Calculated properties

Janus SnSSe [P3m1], sheet, 3 layers; DFT-LDA; theoretical band gap: 0.55 eV [experiment: SnSSe (alloy, P-3m1): band gap = 1.59 eV (nanostructure, diffuse reflectance)]
W₃MoTe₇Se [Pm]; PBE+D3(BJ); density: 9.329 g/cm³; mean distance to the nearest neighbour: 2.716 Å; lattice constant a: 6.215 Å; lattice constant b: 3.459 Å; mean distance from Te to its 3 nearest neighbours: 2.749 Å; mean distance from Se to its 3 nearest neighbours: 2.646 Å
HfTaNbC₃ [I4mm], point defect Mo(Nb), substitution level 1/5; r2SCAN meta-GGA; substitution energy: 1.55 eV
In₂AlAsSb₂ [P3m1]; GGA-PBE; density of states within about 0.2 eV of the Fermi level: 0.039 states/eV per atom
WC-type NbN; WC; density of states within about 0.4 eV of the Fermi level: 0.132 states/eV per atom
Mo₃ReS₈ [Pmm2], point defect Bi(Mo) (site 1 of 3), substitution level 1/6; vdW-DF-cx (remark: doubtful: it includes the strain energy of another functional's geometry); substitution energy: 5.95 eV
NiAl₂ [I4/mmm], point defect Ga(Al), substitution level 1/18; TPSS; density of states within about 0.4 eV of the Fermi level: 0.278 states/eV per atom
HfTiO4 [Pmc21], (110) surface, 10.7 Å film; HSE03; ionization potential: 8.30 eV
Al₃P₂As(11-20) [P3m1], 5.9 Å thin film; HSE06@PBE; ionization potential: 5.94 eV
CoNiCu(110) [I4mm], 8.7 Å thin film; r2SCAN meta-GGA; density of states within about 0.2 eV of the Fermi level: 0.795 states/eV per atom; spin polarisation near the Fermi level: -66.94 %; largest spin moment on one atom: 2.067 μB
Tl₂VCS(11-20) [P-6m2], 3.4 Å thin film; DFT-LDA; mean distance to the nearest neighbour: 2.271 Å; distance between the film's outermost nuclei: 2.002 Å; shortest distance between two atoms: 1.796 Å
SnGeSi₁₀ [Cm], point defect Geᵢ⁰, 36-atom host supercell, chemical potentials taken from the elemental phases; GGA-PBE (remark: doubtful); formation energy: 3.26 eV